{"compound": "SrP2O6", "space_group": "P21/c, #14", "method": "DFT (r2SCAN)", "mean Bader basin volume V_Bader of Sr [Å3]": 17.5, "mean Bader basin volume V_Bader of P [Å3]": 2.9, "mean Bader basin volume V_Bader of O [Å3]": 17.1}
{"compound": "C24H14O4", "space_group": "P-1", "method": "r²SCAN+rVV10", "hull distance [meV/atom]": 229, "cohesive energy [eV atom⁻¹]": 5.58, "volumetric mass density [g/cm³]": 1.51}
{"compound": "Ni13Tm4C4", "space_group": "Cmmm, #65", "method": "DFT (r2SCAN)", "stiffness matrix element C44 [GPa]": 61.6, "stiffness matrix element C55 [GPa]": 58.7, "stiffness matrix element C66 [GPa]": 87.7}
{"compound": "SnNbTiB", "space_group": "P-6m2, #187", "method": "DFT (r2SCAN)", "intensity reflection coefficient at 450 nm [%]": 51, "intensity reflection coefficient at 550 nm [%]": 50, "intensity reflection coefficient at 633 nm [%]": 48, "intensity reflection coefficient at 650 nm [%]": 47}
{"compound": "Cu2BiLa3O8", "space_group": "P4mm, #99", "method": "r²SCAN+U", "number of electrons in occupied 6p states per Bi atom": 1.3, "centre of gravity of the occupied Bi 6p states with respect to the top of the valence band [eV]": -3.54, "number of electrons in occupied 3d states per Cu atom": 9.3, "centre of gravity of the occupied Cu 3d states with respect to the top of the valence band [eV]": -4.05, "number of electrons in occupied 2p states per O atom": 4.9, "centre of gravity of the occupied O 2p states with respect to the top of the valence band [eV]": -2.01}
{"compound": "CdRb2CsCl5", "space_group": "I4/mcm, #140", "method": "r²SCAN+rVV10 shifted to the HSE06 gap", "long-wavelength refractive index": 1.65, "clamped-ion dielectric permittivity ε(∞)": 2.72, "refractive index at 589 nm": 1.67, "birefringence Δn at long wavelengths": 0.013, "double refraction for 589 nm light": 0.014, "Abbe number (νd)": 44}
{"compound": "C14H8Cu2N6O", "space_group": "C2/c, #15", "method": "r²SCAN+rVV10", "EFG Vzz (Cu) [×10²¹ V/m²]": -6.89, "Cu quadrupolar asymmetry parameter ηQ": 0.83, "modulus of the copper nuclear quadrupole coupling e²Qq/h [MHz]": 36.6, "highest zero-field quadrupole resonance frequency of the Cu nuclei [MHz]": 20.3, "EFG Vzz (O) [×10²¹ V/m²]": 13.2, "O quadrupolar asymmetry parameter ηQ": 0.15}
{"compound": "AgLi2KBr4", "space_group": "I-42m, #121", "method": "hybrid DFT (HSE06)", "calculated Eg [eV]": 4.5}
{"compound": "LaSc2Cu", "space_group": "P4/mmm", "method": "DFT (r2SCAN)", "Re εr at 633 nm wavelength": -9.7, "ε2 at 633 nm": 20}
{"compound": "CeK2I4Cl2", "space_group": "C2/m, #12", "method": "r²SCAN+rVV10 shifted to the HSE06 gap", "refractive index at 589 nm nearly normal to the bc plane": 2.03, "n (λ = 589 nm, E at 9° to c)": 2.47, "refractive index n along [010] at λ = 589 nm": 2.50}
{"compound": "Mo2CrLiO8", "space_group": "P-1, #2", "method": "r²SCAN+U", "mh* at 4° from [101] [m_e]": 26}
{"compound": "Ag2CoCr2S6", "space_group": "C2/m", "method": "DFT (r2SCAN)", "intraband plasma frequency [eV]": 0.28, "Fermi velocity vF (rms) [×10⁵ m/s]": 1.06, "ρ0 × λ [×10⁻¹⁶ Ω m²]": 686, "lowest plasma frequency ωp [eV]": 0.21, "maximum Drude plasma frequency [eV]": 0.36, "ρ0λ along the best axis [×10⁻¹⁶ Ω m²]": 430}
{"compound": "Al3IrRh2Zr3", "space_group": "P-62m, #189", "method": "DFT (r2SCAN)", "number of electrons in occupied 3p states per Al atom": 2.2, "aluminum 3p band centre (filled states only, Fermi level at zero) [eV]": -3.14}
{"compound": "GaAuHf", "space_group": "F-43m, #216", "method": "DFT (r2SCAN)", "hull distance [meV/atom]": 15, "cohesive energy [eV atom⁻¹]": 4.78, "volumetric mass density [g/cm³]": 12.26, "DFT+SOC formation energy [eV atom⁻¹]": -0.620}
{"compound": "C12H16O2", "space_group": "P21/c", "method": "r²SCAN+rVV10", "nearest-neighbour bond length d(C–H) [angstrom]": 1.09, "nearest-neighbour bond length d(C–O) [angstrom]": 1.22, "shortest C–C distance [angstrom]": 1.51}
{"compound": "Cr2Ba3O8", "space_group": "C2, #5", "method": "r²SCAN+U", "modulus of elasticity in shear [GPa]": 34.9, "modulus of elasticity [GPa]": 91.3, "negative ratio of transverse to axial strain": 0.31, "volumetric mass density [g/cm³]": 5.24, "modulus of hydrostatic compression [GPa]": 77.8, "elastic anisotropy index Aᵁ": 0.28, "experimental value": "Cr2Ba3O8 (hexagonal, R-3m): density = 5.25 g/cm³ (298 K)"}
{"compound": "In3Zr2Hf4N3", "space_group": "C2/c, #15", "method": "DFT (r2SCAN)", "number of electrons in occupied 5d states per Hf atom": 2.7, "hafnium 5d band centre (filled states only, Fermi level at zero) [eV]": -3.04, "number of electrons in occupied 4d states per Zr atom": 2.8, "zirconium 4d band centre (filled states only, Fermi level at zero) [eV]": -2.78, "number of electrons in occupied 5s states per In atom": 1.1, "indium 5s band centre (filled states only, Fermi level at zero) [eV]": -5.90}
{"compound": "NpBr3Cl", "space_group": "Pmma, #51", "method": "hybrid DFT (HSE06)", "calculated minimum direct energy gap [eV]": 2.92}
{"compound": "zabuyelite (Li2CO3)", "space_group": "C2/c", "method": "hybrid DFT (HSE06)", "calculated Eg [eV]": 7.2, "experimental value": "optical gap = 7.5 eV (roughly, between 7.1 and 7.6 eV by the onset's assumed shape, at 295 K, by reflection electron energy loss spectroscopy)"}
{"compound": "Al4Au3AgCa2", "space_group": "P-4m2, #115", "method": "DFT (r2SCAN)", "imaginary dielectric function ε2 (interband only) at 3 eV": 5.8, "imaginary dielectric function ε2 (interband only) at 5 eV": 5.7}
{"compound": "Ru5La2Si4", "space_group": "Fmmm, #69", "method": "DFT (r2SCAN)", "modulus of elasticity in shear [GPa]": 84.8, "modulus of elasticity [GPa]": 216, "negative ratio of transverse to axial strain": 0.27, "volumetric mass density [g/cm³]": 7.69, "modulus of hydrostatic compression [GPa]": 155, "elastic anisotropy index Aᵁ": 0.17}
{"compound": "V2CTe2", "space_group": "P-3m1, #164", "method": "r²SCAN+rVV10", "V 3d projected DOS at the Fermi level (states/eV per V atom)": 0.76, "C 2p projected DOS at the Fermi level (states/eV per C atom)": 0.037, "Te 5s projected DOS at the Fermi level (states/eV per Te atom)": 0.007, "Te 5p projected DOS at the Fermi level (states/eV per Te atom)": 0.20}
{"compound": "HgV4O10", "space_group": "C2/m", "method": "r²SCAN+U", "spin polarization P of the electric current [%]": 100}
{"compound": "Sn2Mg5Si2", "space_group": "Cmce, #64", "method": "DFT (r2SCAN)", "average Mg Bader charge [e]": 1.55, "average Sn Bader charge [e]": -1.53, "average Si Bader charge [e]": -2.34}